Calculated properties

Within HSE06@PBE, the (100) facet of Zn$_3$SSe$_2$ [Cmc2$_1$] (5.9 Å thin film) is found to have a calculated smallest valence-to-conduction band gap at the same k-point of 3.557 eV.
The (010) surface of GeSi2N4 [P21/m] (7.4 Å film) was studied in DFT (r2SCAN), where its calculated smallest valence-to-conduction band gap at the same k-point equals 1.399 eV.
PbSn$_3$O$_4$ [Pmm2] was studied in hybrid DFT (HSE06), where its calculated smallest valence-to-conduction band gap at the same k-point equals 2.537 eV.
Within HSE06@PBE, the (001) facet of KSbS$_2$ [C2/c] (5.9 Å thin film) is found to have a calculated smallest valence-to-conduction band gap at the same k-point of 2.203 eV. As measured, bulk KSbS2 (C2/c) has a band gap of 1.67 eV (polycrystal, 300 K, database entry flagged as not calculated).
Within GLLB-SC, a sheet of GeO (germanium monoxide) [P4/nmm] (1-layer-thick film) is found to have a calculated smallest valence-to-conduction band gap at the same k-point of 4.640 eV.
A sheet of InGaSe2 [P63mc] (1 layer) was studied in HSE06@PBE, where its calculated smallest valence-to-conduction band gap at the same k-point equals 2.462 eV.
Al$_3$PAs$_2$ [P3m1] was studied in HSE03, where its calculated smallest valence-to-conduction band gap at the same k-point equals 2.797 eV.
Within DFT-PBEsol, the (11$\bar{2}$0) facet of LiAlS$_2$ (lithium aluminum disulfide) [P3m1] (11.3 Å thin film) is found to have a calculated smallest valence-to-conduction band gap at the same k-point of 2.383 eV.
chalcopyrite copper aluminum disulfide [I$\bar{4}$2d] was studied in HSEsol, where its calculated smallest valence-to-conduction band gap at the same k-point equals 2.919 eV. In experiments on CuAlS2 (I-42d), the band gap is 3.5 eV (chalcopyrite, 298 K).
A (110) film of BaS (barium sulfide) (about 11 Å thick, with lead in place of the outermost barium) was studied in DFT-PBE, where its calculated smallest valence-to-conduction band gap at the same k-point equals 0.657 eV.
Within HSE06@PBE, a sheet of ordered W$_{0.5}$Mo$_{0.5}$STe [Cm] (1-layer-thick film) is found to have a calculated smallest valence-to-conduction band gap at the same k-point of 1.751 eV.
Within DFT (LDA), the (0001) facet of ilmenite-type magnesium metagermanate (9.2 Å thin film) is found to have a calculated smallest valence-to-conduction band gap at the same k-point of 3.912 eV. Experiment gives bulk MgGeO3 (Pbca) an optical gap of 5.68 eV (polycrystal, 295 K, diffuse reflectance).
Janus SnSSe was studied in HSE06@PBE, where its calculated smallest valence-to-conduction band gap at the same k-point equals 1.987 eV.
Within PBE+D3(BJ), a sheet of CdI2-type magnesium bromide (N = 4 layers) is found to have a calculated smallest valence-to-conduction band gap at the same k-point of 4.577 eV. Experimentally, bulk MgBr2 (P-3m1) has a band gap of 8.2 eV.
Ge$_2$CO$_2$ [I$\bar{4}$m2] was studied in PBE+D3(BJ), where its calculated smallest valence-to-conduction band gap at the same k-point equals 1.425 eV.
The (11$\bar{2}$0) facet of MgCdAsCl [P3m1] (4.4 Å thin film) was studied in DFT-PBEsol, where its calculated smallest valence-to-conduction band gap at the same k-point equals 1.494 eV.